When a neutral Sc vacancy (13-fold site) in MgSc3Au2 (P4/mmm) (54-atom cell) is calculated with vdW-DF-C09, the density of states within about 0.4 eV of the Fermi level is 0.887 states/eV per atom.
When the GaInNSb (100) surface (Pmn2$_1$, #31) (5.7 Å film) is calculated with HISS (remark: doubtful: this k-mesh is coarse for a metal), the ionization energy is 5.58 eV.
When S substituting for N in CsCdN3O6 (R3) (8.33% S) is calculated with HLE16, the net spin moment of the cell is 0.998 μB and the largest spin moment on one atom is 0.309 μB.
We ran DFT-PBEsol on a (001) thin film of Pd$_3$Mo$_2$ (about 10 Å thick ({100} on the underlying cubic axes), with Ag for the outermost Pd) and found that its density of states within about 0.2 eV of the Fermi level is 1.016 states/eV per atom.
When the AlMnGe (100) surface (Pnma, #62) (12.4 Å film) is calculated with mBEEF (remark: doubtful: it includes the strain energy of another functional's geometry), the surface energy is 1.94 J/m2.
We ran SevenNet-l3i5 (machine-learned potential) on a lead dopant on an indium site in Al$_5$InSb$_6$ (P3m1, #156) (1 in 4) and found that its substitution energy is 0.44 eV.
When a sheet of ε-InSe (P-6m2) (2 layers) is calculated with rev-vdW-DF2, the electron affinity is 4.93 eV. In the lab, InSe (layered, R3m) shows an electron affinity of 4.45 eV (few layers).
When the inverse Heusler CoMn$_2$Sb (110) surface (4.2 Å film) is calculated with PBEsol+DMFT, the calculated band gap is 0.00 eV.
When a sheet of Mo2S2SeTe (C2/m) (3 layers) is calculated with rVV10, the mean electron mass is 0.63 m_e.
When the NiRu$_2$Y$_3$ (110) surface (P4/mmm, #123) (9.5 Å film) is calculated with DFT-PBEsol, the surface energy is 1.66 J/m2.
We ran DFT-HSE06 on the RhTiCoSe$_4$ (010) surface (Cm, #8) (5.2 Å film) and found that its ionization energy is 5.49 eV.
When an antimony dopant on a sulfur site in 1T-NbS$_2$ (1 in 18) is calculated with HSE06+D3(BJ), the substitution energy is 1.76 eV.